Computed values

| formula | space group | case | theory | remark | result | experiment |
|---|---|---|---|---|---|---|
| ordered PbS0.5Se0.5 | - | two-dimensional (2D) nanosheet | HSEsol | - | computed band gap 1.82 eV | - |
| scheelite-type LuVO4 | I41/a | +1.6% biaxial strain in the (001) plane | HSE06 | - | computed band gap 4.27 eV | LuVO4 (I41/amd): optical gap 3.76 eV (at an unstated temperature, by optical absorption, on a single crystal) |
| ZB InP | - | +2.25% shear strain between [001] and [110] | GLLB-SC | - | hole mass (harmonic mean over directions) 0.190 m_e | unstrained InP (F-43m): hole mass 0.56 m_e (300 K) |
| MoCo7 | Pmmm | - | r2SCAN | - | formation energy 0.09 eV per atom | - |
| C6H5ClN2O2 | Pc | at 0.5 GPa | HSE06+D3(BJ) | - | computed band gap 2.16 eV | - |
| Lu2Br5 | P21/m | +1.5% uniaxial strain along [010] | HISS | - | computed band gap 0.00 eV | - |
| Ga2ScB3N6 | P-62m | on the lattice of Ga2AlB3N6 | SOGGA | doubtful | hole mass (harmonic mean over directions) 0.967 m_e | - |
| ScInPo2 | P-3m1 | - | PBEsol | - | elastic Debye temperature 162.3 K | - |
| double perovskite La2CoPtO6 | - | spins ferromagnetic | PBEsol | - | volume 12.3 Å³ per atom | - |
| Ba2RuCoO6 | Fm-3m | - | PBEsol | - | net magnetic moment 0.53 μB per atom | - |
| Sn3Zr2SSe9 | P3m1 | - | rev-vdW-DF2 | - | volume 25.5 Å³ per atom | - |
| MnCo | Pm-3m | - | PBEsol | - | lattice constant a 2.809 Å; density 8.533 g/cm³; mean distance to the nearest neighbour 2.433 Å; shortest distance from Co to its first shell of neighbours 2.433 Å; longest distance from Co to its first shell of neighbours 2.433 Å | - |